Calculated properties

As measured, unstrained Fe2O3 (α (hematite), R-3c) has a saturation moment per atom of 0.002 μB (in a saturating field, along perpendicular to [111], weak ferromagnetic moment of canted antiferromagnet). With PBE, we obtain for Fe<sub>2</sub>O<sub>3</sub> (R-3c) (uniaxially strained by -1% along [11-20]) a magnetic moment of 0.4 μB/atom.
With LDA, we obtain for MnFePd6 (P4/mmm) a magnetic moment of 1.1 μB/atom.
With PBEsol, we obtain for MoNbTi<sub>2</sub>O<sub>8</sub> (C2/m) (-3% biaxial strain parallel to (010), zero out-of-plane strain) a magnetic moment of 0.1 μB/atom.
As measured, BaYMn2O5 (P4/nmm) has a saturation moment per atom of 0.1056 μB (powder, magnetization). Calculations on BaYMn<sub>2</sub>O<sub>5</sub> (P4/mmm) (ferromagnetic (001) planes stacked antiferromagnetically) with PBEsol yield a magnetic moment of 0.0 μB/atom.
Calculations on MnHgTe2 (R3m) with LDA (remark: not the ground state) yield a magnetic moment of 1.2 μB/atom.
In the lab, unstrained SrRuO3 (orthorhombic perovskite, Pnma) shows a saturation moment per atom of 0.32 μB (single crystal, magnetization). Calculations on SrRuO<sub>3</sub> (Pnma) ([010], [001] shear strain component = +4.5%) with PBE yield a magnetic moment of 0.4 μB/atom.
With PBEsol, we obtain for Ba<sub>2</sub>FeNbO<sub>6</sub> (P4/mmm) (remark: not the ground state) a magnetic moment of 0.4 μB/atom.
Calculations on Sr<sub>2</sub>ZrRuO<sub>6</sub> (I4/m) (ε<sub>biax</sub> = +3.6% in the (001) plane) with WC yield a magnetic moment of 0.2 μB/atom.
With PBEsol, we obtain for TbNiSb (F-43m) a magnetic moment of 2.0 μB/atom.
With PBEsol, we obtain for La<sub>2</sub>FeVO<sub>6</sub> (P4/mmm) a magnetic moment of 0.3 μB/atom.
With PBE, we obtain for PtNi2 (P21/m) (spins ferromagnetic) a magnetic moment of 0.6 μB/atom.
Calculations on Fe4PbSi3 (R3) with PBE yield a magnetic moment of 0.5 μB/atom.
With r²SCAN, we obtain for LaNiGe<sub>2</sub>O<sub>7</sub> (Cmme) a magnetic moment of 0.3 μB/atom.
With PBE+U, we obtain for Na5V2O6 (P-31m) a magnetic moment of 0.2 μB/atom.
Calculations on Pb2FeTaO6 (Fm-3m) (+1% uniaxial strain along [111]) with vdW-DF-C09 (remark: not the ground state) yield a magnetic moment of 0.5 μB/atom.
Calculations on EuAuSiGe<sub>2</sub> (Cmmm) with PBE+U yield a magnetic moment of 1.4 μB/atom.
With r²SCAN, we obtain for AgNiSi<sub>2</sub>O<sub>6</sub> (C2/c) a magnetic moment of 0.0 μB/atom.
Calculations on FeNiB<sub>2</sub> (I-4m2) with PBEsol yield a magnetic moment of 0.2 μB/atom.
With PBE, we obtain for Fe<sub>5</sub>SiC<sub>2</sub> (Fmm2) a magnetic moment of 0.3 μB/atom.
With r²SCAN, we obtain for SrCaNi<sub>4</sub>O<sub>8</sub> (Pmmn) a magnetic moment of 0.3 μB/atom.
Calculations on NbCrCSi (P4/mmm) with PBEsol yield a magnetic moment of 0.4 μB/atom.
Calculations on TaCrN<sub>2</sub> (P3m1) (cell parameters taken from TaNbN<sub>2</sub>) with LDA yield a magnetic moment of 0.4 μB/atom.
As measured, MnCr2O4 (Fd-3m) has a saturation moment per atom of 0.176 μB. Calculations on MnCr<sub>2</sub>O<sub>4</sub> (I4<sub>1</sub>md) with r²SCAN yield a magnetic moment of 0.0 μB/atom.
Calculations on CaNi<sub>4</sub>O<sub>8</sub> (R-3m) (ε<sub>biax</sub> = -2.4% in the (0001) plane) with LDA yield a magnetic moment of 0.1 μB/atom.
With LDA, we obtain for LaMnZn2 (P4/mmm) a magnetic moment of 0.8 μB/atom.
Calculations on MgCrPBr (Pmm2) with revPBE yield a magnetic moment of 1.0 μB/atom.
As measured, LaFeO3 (orthorhombic perovskite, Pnma) has a saturation moment per atom of 0.0088 μB (single crystal, in a saturating field, weak ferromagnetic moment of canted antiferromagnet, bulk). Calculations on LaFeO<sub>3</sub> (P3m1) with PBEsol yield a magnetic moment of 1.0 μB/atom.
When MnAs (P63/mmc) is measured, the saturation moment per atom is 1.7 μB (NiAs type, extrapolated to 0 K, magnetization). Calculations on MnAs (P6<sub>3</sub>/mmc) with PBEsol yield a magnetic moment of 1.3 μB/atom.
With PBE, we obtain for Fe<sub>2</sub>Co<sub>3</sub>Au<sub>3</sub> (Pmmm) (at 8 gigapascals) a magnetic moment of 1.4 μB/atom.
Calculations on Nb2MnFe (P4/mmm) (on the lattice of V2MnFe) with LDA yield a magnetic moment of 0.0 μB/atom.
Calculations on MnPd<sub>4</sub> (I4/mmm) with PBE yield a magnetic moment of 0.9 μB/atom.
Calculations on Na2VF6 (P-3m1) with r²SCAN yield a magnetic moment of 0.1 μB/atom.